| Crystal | Symmetry | System | Functional | Remark | Result | experiment |
|---|---|---|---|---|---|---|
| PrSeF | #129 | - | mBEEF | doubtful: the gap is so narrow that the bands may be inverted | orientationally averaged effective hole mass (harmonic average) 3.264 m_e | - |
| LuBrI2 | #11 | +1.5% isotropic strain within the (010) plane | HSE06+D3(BJ) | without LO-TO splitting | highest-frequency Γ mode without LO–TO splitting 167 cm-1 | - |
| Nb7V | #139 | - | GGA-PBEsol | - | compression modulus 182 GPa | - |
| AlInSiS | #9 | - | QSGW | - | calculated electronic band gap 2.10 eV | - |
| L10 MnNi | P4/mmm | - | HSE06 | - | average volume per atom 12.9 A^3/atom | volume = 11.89 Å³/atom (diffraction) |
| Sr2RuGa | #160 | at 4.5 gigapascals | HSE06 | - | density of states within about 0.2 eV of the Fermi energy 0.715 states/eV per atom; average band velocity magnitude at EF 4.034 10⁵ m/s | - |
| beta-strontium carbodiimide | - | shear strain of +3.6% between the [11-20] and [0001] directions | HSE06 | - | calculated lowest direct bandgap 5.372 eV; elastic strain energy 0.418 meV per atom; tangential stress 0.299 GPa | - |
| KNaCdTe2 | #119 | - | DD-r2SCANH+SOC | - | calculated electronic band gap 2.18 eV | - |